When the (0001) surface plane of Pd3In (P6_3/mmc) (11.3 Å thick) is calculated with HSE, the theoretical E_gap is 0.00 eV. When TlLaCu2Cl6 (R-3) is calculated with HSE, the theoretical E_gap is 4.40 eV. We ran optB88-vdW on La2Ir2Al3 (C2/m) and found that its theoretical E_gap is 0.00 eV. When the (11-20) surface plane of LaLuO3 (P3m1) (7.5 Å thick) is calculated with GGA-PBEsol, the theoretical E_gap is 2.83 eV. As measured, LaLuO3 (Pnma) has an optical gap of 5.6 eV (at an unstated temperature, on a single crystal). We ran optB88-vdW on LaSc5Rh4 (P4/mmm) and found that its theoretical E_gap is 0.00 eV. We ran GGA-PBEsol on the (010) surface plane of α-PbO2 (Pbcn) (11.9 Å thick) and found that its theoretical E_gap is 0.23 eV. When bulk PbO2 (β, P42/mnm) is measured, the optical gap is 1.7 eV. When Ge5S6 (C2/m) is calculated with GGA-PBEsol, the theoretical E_gap is 0.00 eV. When the (110) surface of Ru4CoAl5 (P4/mmm) (4.2 Å film) is calculated with r²SCAN+rVV10, the theoretical E_gap is 0.00 eV. We ran r²SCAN+D3(BJ)-ATM+SOC on the (110) surface plane of Ag9Cu (P4/m) (9.0 Å thick) and found that its theoretical E_gap is 0.00 eV. When the (110) surface plane of ordered PbS0.5Se0.5 (I4_1/amd) (4.2 Å thick) is calculated with HSE, the theoretical E_gap is 2.27 eV. When bulk PbS0.5Se0.5 (alloy, Fm-3m) is measured, the band gap is 0.33 eV (300 K). We ran HSE on MoTaAs3 (C2/m) and found that its theoretical E_gap is 0.00 eV. We ran EV93 on the (110) surface of Al2GeS (I-42d) (9.9 Å film) and found that its theoretical E_gap is 0.61 eV.